NaMnO2 [I41/amd] was studied in r2SCAN+U+rVV10, where its maximum on-site magnetic moment equals 3.35 μ_B, its magnetization equals 0.00 T and its energy change from FM to the most stable non-FM ordering equals -47 meV per magnetic atom. In the lab, NaMnO2 (C2/m) shows an ordered moment of 2.92 μB (for Mn, neutron powder diffraction).
Fe8N7 [F-43m] was studied in r²SCAN, where its maximum on-site magnetic moment equals 3.16 μ_B, its magnetization equals 0.00 T, its spin polarization ratio at the Fermi energy (absolute value) equals 0.0 % and its energy change from FM to the most stable non-FM ordering equals -133.2 meV per magnetic atom.